Calculated properties

When RuFeSi<sub>4</sub> (ruthenium iron silicide) (P4/mmm) is calculated with PET-OMat-S (machine-learned potential), the wavenumber of the lowest-lying optical phonon at the Brillouin zone centre (negative if imaginary) is 157.6 1/cm. When ordered Sc<sub>0.5</sub>Ga<sub>0.5</sub>N (P3m1) is calculated with SevenNet-0 (machine-learned potential), the wavenumber of the lowest-lying optical phonon at the Brillouin zone centre (negative if imaginary) is 133.4 1/cm. We ran r²SCAN on ReMoO<sub>6</sub> (rhenium molybdenum oxide) (P4mm) and found that its wavenumber of the lowest-lying optical phonon at the Brillouin zone centre (negative if imaginary) is -30.60 1/cm. We ran r²SCAN on YSc2InN4 (I-4m2) (+1.5% biaxial strain in the (001) plane) and found that its wavenumber of the lowest-lying optical phonon at the Brillouin zone centre (negative if imaginary) is 107.8 1/cm. We ran PBEsol on SnGe3O8 (Immm) and found that its wavenumber of the lowest-lying optical phonon at the Brillouin zone centre (negative if imaginary) is 122.5 1/cm. We ran PET-OMat-S (machine-learned potential) on the Ag-Cu-Co compound AgCuCo (P3m1) (remark: not the ground state) and found that its wavenumber of the lowest-lying optical phonon at the Brillouin zone centre (negative if imaginary) is 73.45 1/cm. When hexagonal boron nitride (+0.8% uniaxial strain along [1-100]) is calculated with rev-vdW-DF2, the wavenumber of the lowest-lying optical phonon at the Brillouin zone centre (negative if imaginary) is 35.21 1/cm. We ran PET-OMAD-S (machine-learned potential) on the Au-Cu-Sn compound AuCuSn<sub>2</sub> (C2/m) and found that its wavenumber of the lowest-lying optical phonon at the Brillouin zone centre (negative if imaginary) is 32.18 1/cm. When Cs<sub>2</sub>CuPBr<sub>6</sub> (P4/mmm) is calculated with SevenNet-l3i5 (machine-learned potential), the wavenumber of the lowest-lying optical phonon at the Brillouin zone centre (negative if imaginary) is -238.4 1/cm. When BaCd2PSb (P3m1) is calculated with MACE-MPA-0 (machine-learned potential), the wavenumber of the lowest-lying optical phonon at the Brillouin zone centre (negative if imaginary) is 58.49 1/cm. When alpha-alumina (at 10 GPa) is calculated with rigid-ion Morse (force field), the wavenumber of the lowest-lying optical phonon at the Brillouin zone centre (negative if imaginary) is 279.5 1/cm. When CuAu-type copper indium diselenide (-2% biaxial strain in the (001) plane) is calculated with PBEsol, the wavenumber of the lowest-lying optical phonon at the Brillouin zone centre (negative if imaginary) is 50.99 1/cm. When HgAs<sub>2</sub>O<sub>6</sub> (P-31m) (+1.5% biaxial strain in the (0001) plane) is calculated with PET-OMat-S (machine-learned potential), the wavenumber of the lowest-lying optical phonon at the Brillouin zone centre (negative if imaginary) is 93.22 1/cm. We ran PBEsol on YAlSi<sub>2</sub>O<sub>7</sub> (C2) and found that its wavenumber of the lowest-lying optical phonon at the Brillouin zone centre (negative if imaginary) is 109.7 1/cm. When Ga3P2As (Imm2) is calculated with r2SCAN+D3(BJ)-ATM, the wavenumber of the lowest-lying optical phonon at the Brillouin zone centre (negative if imaginary) is 91.64 1/cm, the average electronic part of the relative permittivity is 9.907 and the directionally averaged long-wavelength refractive index is 3.148. When HfSi5N8 (Pm) is calculated with PET-MAD-S 1.6 (machine-learned potential), the wavenumber of the lowest-lying optical phonon at the Brillouin zone centre (negative if imaginary) is 63.42 1/cm. When Cs<sub>2</sub>GeF<sub>6</sub> (cesium hexafluorogermanate) (Fm-3m) is calculated with PBE, the wavenumber of the lowest-lying optical phonon at the Brillouin zone centre (negative if imaginary) is 55.47 1/cm, the average electronic part of the relative permittivity is 2.018, the directionally averaged long-wavelength refractive index is 1.421 and the birefringence (n<sub>e</sub> − n<sub>o</sub>) is 0.000. We ran PBEsol on Sc<sub>3</sub>Al<sub>2</sub>InN<sub>6</sub> (scandium aluminum indium nitride) (P31m) (on the lattice of Ga3Al2InN6) and found that its wavenumber of the lowest-lying optical phonon at the Brillouin zone centre (negative if imaginary) is 127.0 1/cm, its average electronic part of the relative permittivity is 6.147, its directionally averaged long-wavelength refractive index is 2.479 and its birefringence (n<sub>e</sub> − n<sub>o</sub>) is 0.007. We ran SevenNet-0+D3(BJ) (machine-learned potential) on Ga<sub>3</sub>YN<sub>4</sub> (gallium yttrium nitride) (P3m1) and found that its wavenumber of the lowest-lying optical phonon at the Brillouin zone centre (negative if imaginary) is 49.62 1/cm. We ran r²SCAN on SnS<sub>2</sub> (tin disulfide) (Fd-3m) (+2% uniaxial strain along [110]) and found that its wavenumber of the lowest-lying optical phonon at the Brillouin zone centre (negative if imaginary) is 62.99 1/cm, its average electronic part of the relative permittivity is 6.354 and its directionally averaged long-wavelength refractive index is 2.521. In the lab, unstrained SnS2 (P-3m1) shows an electronic permittivity of 5.7 (along c) and a refractive index of 2.85 (in the basal plane). We ran PET-OMAD-S (machine-learned potential) on zinc-blende CdTe (F-43m) (+1.5% biaxial strain in the (001) plane) and found that its wavenumber of the lowest-lying optical phonon at the Brillouin zone centre (negative if imaginary) is 140.0 1/cm. We ran r²SCAN on ZrNbC<sub>2</sub> (zirconium niobium carbide) (R-3m) and found that its wavenumber of the lowest-lying optical phonon at the Brillouin zone centre (negative if imaginary) is 162.0 1/cm. When ordered WS<sub>0.5</sub>Se<sub>0.5</sub>Te (P3m1) (+1.5% biaxial strain in the (0001) plane) is calculated with SevenNet-0+D3(BJ) (machine-learned potential), the wavenumber of the lowest-lying optical phonon at the Brillouin zone centre (negative if imaginary) is 15.09 1/cm. When ZrPt<sub>3</sub>Si<sub>3</sub>Ge (Pm) is calculated with PET-OMAD-S (machine-learned potential), the wavenumber of the lowest-lying optical phonon at the Brillouin zone centre (negative if imaginary) is 35.60 1/cm. We ran LDA on ordered Hf<sub>0.5</sub>Zr<sub>0.5</sub>O<sub>2</sub> (P-4m2) and found that its wavenumber of the lowest-lying optical phonon at the Brillouin zone centre (negative if imaginary) is 118.0 1/cm. We ran PBE on Mg2Cd2Se3Te (P3m1) (+3.6% biaxial strain in the (0001) plane, other dimensions held) and found that its wavenumber of the lowest-lying optical phonon at the Brillouin zone centre (negative if imaginary) is 32.66 1/cm. We ran PBE on TaMoN (tantalum molybdenum nitride) (R3m) and found that its wavenumber of the lowest-lying optical phonon at the Brillouin zone centre (negative if imaginary) is 97.12 1/cm. When In2PN (P-4m2) is calculated with MACE-MPA-0+D3(BJ) (machine-learned potential), the wavenumber of the lowest-lying optical phonon at the Brillouin zone centre (negative if imaginary) is 77.85 1/cm. When MgGeO2 (P4/nmm) is calculated with vdW-DF-cx, the wavenumber of the lowest-lying optical phonon at the Brillouin zone centre (negative if imaginary) is -163.8 1/cm. When Fe<sub>3</sub>GaP (iron gallium phosphide) (Pm-3m) is calculated with PET-OMat-S (machine-learned potential), the wavenumber of the lowest-lying optical phonon at the Brillouin zone centre (negative if imaginary) is -77.17 1/cm. When ZrSi5C6 (P3m1) is calculated with GFN1-xTB (tight binding), the wavenumber of the lowest-lying optical phonon at the Brillouin zone centre (negative if imaginary) is 41.20 1/cm. When SiGe3 (P-4m2) (+3.6% biaxial strain in the (001) plane, other dimensions held) is calculated with PBE, the wavenumber of the lowest-lying optical phonon at the Brillouin zone centre (negative if imaginary) is 89.23 1/cm.